Calculated properties

According to PBEsol, KLaSn2O6 (space group I-42m) has an effective mass of electrons of 0.32 m_e.

According to PBEsol, monoclinic ScHfCu2 (space group No. 6) has an average band velocity magnitude at EF of 2.381 10⁵ m/s.

At the rev-vdW-DF2 level, B3N2As (space group P-6m2) shows a formation enthalpy of 0.43 eV atom⁻¹.

At the PBEsol+SOC level, monoclinic PtCu3 (space group No. 12) (-2.25% equibiaxial strain in (100), other strain components zero) shows a density of electronic states g(E) within roughly 0.2 eV on either side of the Fermi level of 0.390 states/eV per atom and an average band velocity magnitude at EF of 5.930 10⁵ m/s.

At the PET-MAD-S 1.6 (machine-learned potential) level, tetragonal LiZnPTe4 (space group No. 82) shows a bulk modulus B0 of 22 GPa.

At the PBEsol level, trigonal ZnGeNAs (space group No. 156) shows a formation enthalpy of 0.20 eV atom⁻¹.

According to PET-OMat-S+D3(BJ) (machine-learned potential), rhombohedral PbGeAs2 (space group No. 160) (remark: without LO-TO splitting) has a highest Γ-point phonon frequency of 281 cm⁻¹.

In the lab, unstrained Fe3Pt (Pm-3m) shows an ordered moment of 2.7 μB (for Fe). According to LDA, L12 Fe3Pt (space group Pm-3m) (-2% uniaxial strain along [001]) has a density of electronic states g(E) within roughly 0.2 eV on either side of the Fermi level of 1.384 states/eV per atom, a spin polarisation in the vicinity of the Fermi level of -12.57 % and a maximum local spin moment of 2.380 μ_B.

According to WC, cubic HfOS (space group No. 216) has a computed bandgap of 1.18 eV.

At the PBEsol level, orthorhombic Ca2TiRuO6 (space group No. 25) (remark: doubtful) shows a net magnetization of 0.07 μ_B/atom.

At the PBE level, monoclinic Cu2Ag5In3 (space group No. 6) (-3% (001) biaxial strain) shows a maximum first-shell Ag–neighbour separation r_max of 3.494 angstrom and an ε⊥ (normal to the (001) plane) of 3.716 %.

Experiment gives unstrained CsAu (CsCl type, Pm-3m) a = 4.263 Å and a density of 7.065 g/cm³. According to LDA, cubic CsAu (space group No. 221) (uniaxial strain ∥ [111]: -0.75%) has an a-axis lattice constant of 4.050 angstrom, a D_calc of 8.244 g/cm³, an average nearest-neighbor distance of 3.486 angstrom, a d_min(Au–first shell) of 3.486 angstrom, a maximum first-shell Au–neighbour separation r_max of 3.515 angstrom and an average Poisson strain of 0.161 %.

According to rSCAN, tetragonal TlGaBi2 (space group No. 123) (remark: doubtful: the k-mesh, or the interpolation on it, may be too coarse) has a density of electronic states g(E) within roughly 0.2 eV on either side of the Fermi level of 0.454 states/eV per atom and an average band velocity magnitude at EF of 7.300 10⁵ m/s.

According to PBE, monoclinic Cd5Pb3Te8 (space group No. 8) (constrained to the Cd5Hg3Te8 lattice) has a mh* (harmonic average over directions) of 0.819 m_e.

According to PBEsol, orthorhombic LuYNi2In (space group No. 38) (+1% (100) biaxial strain) has a maximum first-shell Lu–neighbour separation r_max of 2.848 angstrom and an ε⊥ (normal to the (100) plane) of -1.015 %.

According to LDA, monoclinic ordered MoSe0.25S1.75 (space group No. 8) (remark: doubtful) has an effective mass of electrons of 0.55 m_e.